Simulation summary

## monoclinic GaLaSe2 in P21, +2% equibiaxial strain in (001)
HSE06 results
remark: without LO-TO splitting
top zone-centre optical mode: 224 1/cm

## tetragonal Ag2PtSc in P4/mmm, P = 10 GPa
HSE06 results
remark: without LO-TO splitting
top zone-centre optical mode: 228 1/cm

## L11 CuPt
PBEsol results
remark: without LO-TO splitting
top zone-centre optical mode: 244 1/cm

## trigonal Mg2CdO3 in P3m1
r2SCAN results
remark: without LO-TO splitting
top zone-centre optical mode: 626 1/cm

## monoclinic Sn5GeSi3C in Cm, (001) biaxial strain, ε_∥ = -4.5%, ε_⊥ = 0
r2SCAN results
remark: without LO-TO splitting
top zone-centre optical mode: 597 1/cm

## wurtzite GaN in P63mc, +3% biaxial strain in the (10-10) plane, other dimensions held
GFN1-xTB (tight binding) results
remark: without LO-TO splitting
top zone-centre optical mode: 417 1/cm
expt.: unstrained GaN (P63mc): highest zone-centre phonon 692 cm⁻¹ (300 K, inelastic x-ray scattering)

## double perovskite barium zinc tungstate, +1.2% equibiaxial strain in (110)
HSE06 results
remark: without LO-TO splitting
top zone-centre optical mode: 826 1/cm
expt.: unstrained Ba2ZnWO6 (Fm-3m): highest zone-centre phonon 822 cm⁻¹ (powder, Raman)

## trigonal ordered Ga0.25In0.75As in P-3m1, +1.5% shear deformation between [1-100] and [0001]
CHGNet 0.3.0 (machine-learned potential) results
remark: without LO-TO splitting
top zone-centre optical mode: 124 1/cm